Q: What does PBE+D3(BJ) give for orthorhombic SiSe$_{2}$ (Ibam)?
A: The lattice constant a is 5.849 Å, the lattice constant b is 9.427 Å, the lattice constant c is 5.840 Å, the density is 3.837 g/cm³, the mean distance to the nearest neighbour is 2.298 Å and the shortest distance from Se to its first shell of neighbours is 2.298 Å.
When it is measured, a = 5.998 Å (structure determination, on the paper's own axes) and the density is 3.65 g/cm³.

Task: estimate the r2SCAN result for trigonal Cd$_{4}$Mg$_{2}$Se$_{3}$Te$_{3}$ (P3m1).
Answer: electron effective mass 0.15 electron masses

Task: estimate the SevenNet-0 (machine-learned potential) result for tetragonal NaAgO (P4/mmm).
Answer: bulk modulus 51 GPa

Task: estimate the PBE result for InAlSb2 (P-4m2) (-0.75% biaxial strain in the (001) plane) (remark: doubtful).
Answer: lowest optical phonon at the zone centre (negative if imaginary) 34.62 cm⁻¹

Q: What does PET-MAD-S 1.6 (machine-learned potential) give for rhombohedral ordered Hg$_{0.5}$Zn$_{0.5}$Te (R3m) (+2.4% biaxial strain in the (0001) plane)?
A: The volume is 32.9 Å³ per atom.

Q: What does PBEsol give for trigonal TaZr (P$\bar{3}$m1)?
A: The density of states within about 0.2 eV of the Fermi level is 1.499 states/eV per atom and the mean Fermi velocity is 2.954 10⁵ m/s.

Task: estimate the PBE result for trigonal Sn$_{2}$GeTe$_{3}$ (P$\bar{3}$m1).
Answer: volume 30.7 Å³ per atom

Q: What does HSE03 give for monoclinic Ga$_{2}$CdMgSc$_{2}$O$_{8}$ (Pm)?
A: The calculated band gap is 3.83 eV.

Q: What does AM05 give for NaScBi2Sb2 (Pm)?
A: The formation energy is -0.35 eV per atom.

Q: What does rev-vdW-DF2 give for trigonal ordered Cd$_{0.5}$Zn$_{0.5}$Te (P3m1)?
A: The volume is 32.8 Å³ per atom.

Task: estimate the SCAN result for monoclinic AlGa$_{3}$In$_{2}$N$_{6}$ (Cm).
Answer: electron effective mass 0.15 electron masses

Q: What does LDA give for tetragonal YSiGeNbO$_{8}$ (I$\bar{4}$m2)?
A: The elastic constant C13 is 145.1 GPa, the elastic constant C33 is 450.5 GPa, the elastic constant C44 is 89.63 GPa, the Poisson's ratio (Hill average) is 0.314, the longitudinal speed of sound in a polycrystal is 8.182 km/s and the transverse speed of sound in a polycrystal is 4.260 km/s.

Q: What does PBEsol give for monoclinic ordered Sc$_{0.25}$In$_{0.75}$N (Cm) (+2.4% biaxial strain in the (001) plane)?
A: The lattice constant a is 13.11 Å, the lattice constant b is 3.617 Å, the lattice constant c is 6.017 Å, the density is 5.964 g/cm³, the mean distance to the nearest neighbour is 2.140 Å and the shortest distance from Sc to its first shell of neighbours is 2.113 Å.

Task: estimate the PBEsol result for an isolated sheet of GeS.
Answer: hole mass (harmonic mean over directions) 0.197 m_e

Q: What does CHGNet 0.3.0 (machine-learned potential) give for Ca2Ni3O5 (Immm)?
A: The lowest optical phonon at the zone centre (negative if imaginary) is -84.86 cm⁻¹.

Q: What does PBEsol give for NiAs-type MgTe?
A: The lowest optical phonon at the zone centre (negative if imaginary) is 94.05 cm⁻¹, the mean electronic relative permittivity is 9.048 and the long-wavelength refractive index (mean over directions) is 3.008.

Q: What does PBE give for tetragonal GaAgS$_{2}$ (+2% biaxial strain in the (001) plane, other dimensions held)?
A: The mean distance to the nearest neighbour is 2.408 Å, the shortest distance from Ag to its first shell of neighbours is 2.610 Å and the longest distance from Ag to its first shell of neighbours is 2.610 Å.

Task: estimate the PET-OMAD-S (machine-learned potential) result for MgCdHg3ZnTe6 (P1) (+1.2% uniaxial strain along [010]).
Answer: volume 33.2 Å³ per atom

Task: estimate the PBE result for triclinic ScAgSTe (P1).
Answer: electron effective mass 0.90 electron masses

Task: estimate the PBE result for monoclinic AlGa$_{2}$As$_{3}$ (Cm).
Answer: shortest distance from As to its first shell of neighbours 2.483 Å and longest distance from As to its first shell of neighbours 2.502 Å

Q: What does PBE give for tetragonal Al$_{3}$Co$_{3}$Ti$_{2}$ (P$\bar{4}$m2)?
A: The formation energy is -0.34 eV per atom.

Task: estimate the PBE+D3(BJ) result for W3MoSe8 (Pmm2) (-3% uniaxial strain along [010]).
Answer: longest distance from W to its first shell of neighbours 2.533 Å and mean transverse strain 0.223 %

Q: What does GFN1-xTB (tight binding) give for rhombohedral ordered Si$_{0.5}$Ge$_{0.3}$Sn$_{0.2}$ (R3m) (-1.5% biaxial strain in the (0001) plane)?
A: The volume is 24.1 Å³ per atom.

Task: estimate the LAK result for AgCuPdSb (F-43m).
Answer: density of states within about 0.2 eV of the Fermi level 0.281 states/eV per atom and mean Fermi velocity 8.837 10⁵ m/s

Task: estimate the PBEsol result for monoclinic Al$_{2}$GaInO$_{6}$ (Cm).
Answer: lowest optical phonon at the zone centre (negative if imaginary) 76.77 cm⁻¹

Task: estimate the PBEsol result for rhombohedral CdSiAs$_{2}$ (R3m) (+1.2% biaxial strain in the (0001) plane).
Answer: lattice constant a 4.146 Å, lattice constant c 20.05 Å, density 4.847 g/cm³, mean distance to the nearest neighbour 2.419 Å, shortest distance from As to its first shell of neighbours 2.293 Å and longest distance from As to its first shell of neighbours 2.656 Å
Experimentally, unstrained CdSiAs2 (chalcopyrite, I-42d) has a density of 5.12 g/cm³ (298 K, X-ray).

Q: What does PBE give for monoclinic TaScO$_{4}$ (P2$_{1}$/c)?
A: The volume is 12.0 Å³ per atom.

Q: What does MS2 give for an isolated sheet of Sb$_{2}$Br$_{2}$ClI$_{3}$ (remark: doubtful: it includes the strain energy of another functional's geometry)?
A: The formation energy is -0.58 eV per atom.

Task: estimate the HSE06@PBE result for KYF4 (R-3m).
Answer: calculated band gap 9.23 eV

Task: estimate the PBEsol result for gamma-AlH$_{3}$.
Answer: lowest optical phonon at the zone centre (negative if imaginary) 112.0 cm⁻¹ and mean electronic relative permittivity 4.248

Task: estimate the PBE+D3(BJ) result for trigonal Nb$_{2}$S$_{2}$SeTe (P3m1).
Answer: density of states within about 0.2 eV of the Fermi level 1.036 states/eV per atom

Q: What does PET-OMAD-S (machine-learned potential) give for ScTaCd2As2 (F222)?
A: The volume is 18.4 Å³ per atom.